Within r²SCAN, bismuth antimonate (Cm) is found to have a static permittivity of 15.4. In experiments on BiSbO4 (C2/c), the static permittivity is 19.3 (powder, microwave dielectric measurement).
ordered In0.5Ga0.5N (P-4m2) ((100) in-plane biaxial strain of +2%) was studied in mBJ, where its calculated band gap equals 1.15 eV. When In0.5Ga0.5N (alloy, wurtzite, P63mc) is measured, the band gap is 1.75 eV (film, 295 K, optical absorption).